Compound & Symmetry & System & Theory & Volume [Å³ per atom] & measured \\
\hline
Sc3NiCu2 & Cmmm & -3% biaxial strain in the (001) plane & r²SCAN+rVV10 & 15.8 & - \\
CeY3Ag2 & P4/mmm & - & LDA & 23.8 & - \\
orthorhombic Ti$_{2}$CdN & Cmcm & - & optB88-vdW & 14.4 & - \\
Sc3SnC & Pm-3m & - & MS0 & 18.7 & - \\
δ-gallium selenide & P6$_{3}$mc & ε_[11$\bar{2}$0] = -1%, uniaxial & PBEsol+D3 & 23.6 & unstrained GaSe (P63mc): volume = 24.41 Å³/atom (diffraction) \\
monoclinic AuAlSe$_{2}$ & C2/m & - & PBEsol & 22.6 & - \\
trigonal ordered Rb$_{0.5}$K$_{0.5}$ZnSb & P$\bar{3}$m1 & - & HSE06 & 33.0 & - \\
tetragonal HfCuGeSi & P4/nmm & - & optB88-vdW & 16.1 & - \\
Ba2SSe & R-3m & - & PBEsol & 33.4 & - \\
orthorhombic I$_{3}$F & Cmc2$_{1}$ & - & rVV10 & 35.5 & - \\
orthorhombic ordered Mg$_{0.5}$Zn$_{0.5}$O & Pmn2$_{1}$ & +0.8% isotropic strain within the (001) plane & LDA & 12.0 & - \\
CaZr2Pt2 & I4/mmm & - & PBEsol & 22.6 & - \\